At the MACE-MPA-0 (machine-learned potential) level, tetragonal NbSbSi (P4/nmm, #129) shows an average volume per atom of 18.8 A^3/atom.
According to r2SCAN+D3(BJ), triclinic ITaTe₄ (P-1, #2) has an average volume per atom of 32.6 A^3/atom.
At the DFT-PBEsol level, WAlO4 (P21/c) shows an average volume per atom of 10.1 A^3/atom. When WAlO4 (C2/m) is measured, the volume is 9.78 Å³/atom (diffraction).
According to DFT-PBEsol, Sn4Ge4TeSSe6 (Pm) has an average volume per atom of 24.4 A^3/atom.
According to DFT-r2SCAN, Pb3SrO4 (Cmmm) has an average volume per atom of 17.6 A^3/atom.
At the DFT-r2SCAN level, TaNb5In2 (I4/mmm) shows an average volume per atom of 18.8 A^3/atom.
According to DFT-PBEsol, tetragonal Au₃Cu₃Y₈Zn₂ (I4/mmm, #139) has an average volume per atom of 21.4 A^3/atom.
At the AM05 level, monoclinic strontium magnesium pyrophosphate (SrMgP₂O₇) (C2, #5) shows an average volume per atom of 12.3 A^3/atom. Measurements on SrMgP2O7 (P21/c) find a volume of 12.72 Å³/atom (293 K, diffraction).